When carborundum (SiC) [P6_3/mmc, hexagonal] (at p = 10 GPa) is calculated with non-SCC DFTB (tight binding), the volume per atom is 11.3 Å3/atom. Measurements on SiC (R3m) at ambient pressure find a volume of 10.34 Å³/atom (diffraction).
When SrZrPd2P2 [R3m, rhombohedral] is calculated with GGA-PBEsol, the volume per atom is 20.4 Å3/atom.
We ran GGA-PBEsol on TaZr2NbO8 [P-4m2, tetragonal] (at p = 5 GPa) and found that its volume per atom is 10.4 Å3/atom.
When InGaZnO4 [R3m] is calculated with MACE-MPA-0 (machine-learned potential), the volume per atom is 12.2 Å3/atom.
When MgZnO2 [R3m, rhombohedral] (at p = 4 GPa) is calculated with rigid-ion Morse (force field), the volume per atom is 11.6 Å3/atom.
We ran GGA-PBEsol on Ga3AlIn2N6 [P31m, trigonal] and found that its volume per atom is 12.5 Å3/atom.
We ran DFT-LDA on In5P2As3 [Imm2, orthorhombic] ((010)-plane biaxial strain: -0.75%) and found that its volume per atom is 26.3 Å3/atom.
We ran r²SCAN on HfTi2Ta3N6 [Pmm2, orthorhombic] (under uniaxial strain of +0.75% in the [001] direction) and found that its volume per atom is 10.5 Å3/atom.
When Mg2TiGeO6 [R3, rhombohedral] ((0001)-plane biaxial strain: -3%) is calculated with DFT-LDA, the volume per atom is 9.3 Å3/atom.
When marcasite-type ruthenium diarsenide is calculated with r²SCAN, the volume per atom is 16.9 Å3/atom. In the lab, it shows a volume of 16.61 Å³/atom (diffraction).
We ran r2SCAN+D3(BJ) on BiSbSe2Te [R3m, rhombohedral] ((0001)-plane biaxial strain: -0.75%) and found that its volume per atom is 29.6 Å3/atom.
When Hf2ZrSe6 [Immm, orthorhombic] is calculated with GGA-PBE, the volume per atom is 23.5 Å3/atom.
When cubic perovskite lead metastannate is calculated with r²SCAN, the volume per atom is 13.6 Å3/atom. Experiment gives PbSnO3 (Fd-3m) a volume of 15.39 Å³/atom (diffraction).
When In3GaSbAs3 [Pm, monoclinic] ((001)-plane biaxial strain: -1.5%) is calculated with PBE+D3, the volume per atom is 28.7 Å3/atom.
When In4GaPAs4 [R3m] (-1.2% uniaxial strain along [0001]) is calculated with GGA-PBEsol, the volume per atom is 26.4 Å3/atom.
When SrHgPBr [Pmm2, orthorhombic] is calculated with PBE+D3(BJ), the volume per atom is 29.3 Å3/atom.
We ran GGA-PBEsol on W3MoIr2Cu2 [Pm, monoclinic] ((010)-plane biaxial strain: +3%) and found that its volume per atom is 14.7 Å3/atom.
We ran GGA-PBEsol on PdAl4 [Ccce, orthorhombic] and found that its volume per atom is 17.2 Å3/atom.
When Ga3PSb2 [F222] is calculated with DFT-LDA, the volume per atom is 24.9 Å3/atom.
When Pb2HfTiO6 [R3m, rhombohedral] is calculated with GGA-PBE, the volume per atom is 13.7 Å3/atom.
We ran revPBE+D3(BJ) on CsPbI2Br [Pmmm, orthorhombic] (relaxed from P21/m) and found that its volume per atom is 43.7 Å3/atom. In experiments on CsPbI2Br (P21/m), the volume is 48.16 Å³/atom (295 K, diffraction).
We ran rev-vdW-DF2 on LiPd2Mg [Fm-3m, cubic] and found that its volume per atom is 14.8 Å3/atom.
We ran GGA-PBE on elpasolite Cs2KGaF6 and found that its volume per atom is 19.3 Å3/atom.
We ran DFT-LDA on YScAl2N4 [Pmm2] (-3% uniaxial strain along [100]) and found that its volume per atom is 10.2 Å3/atom.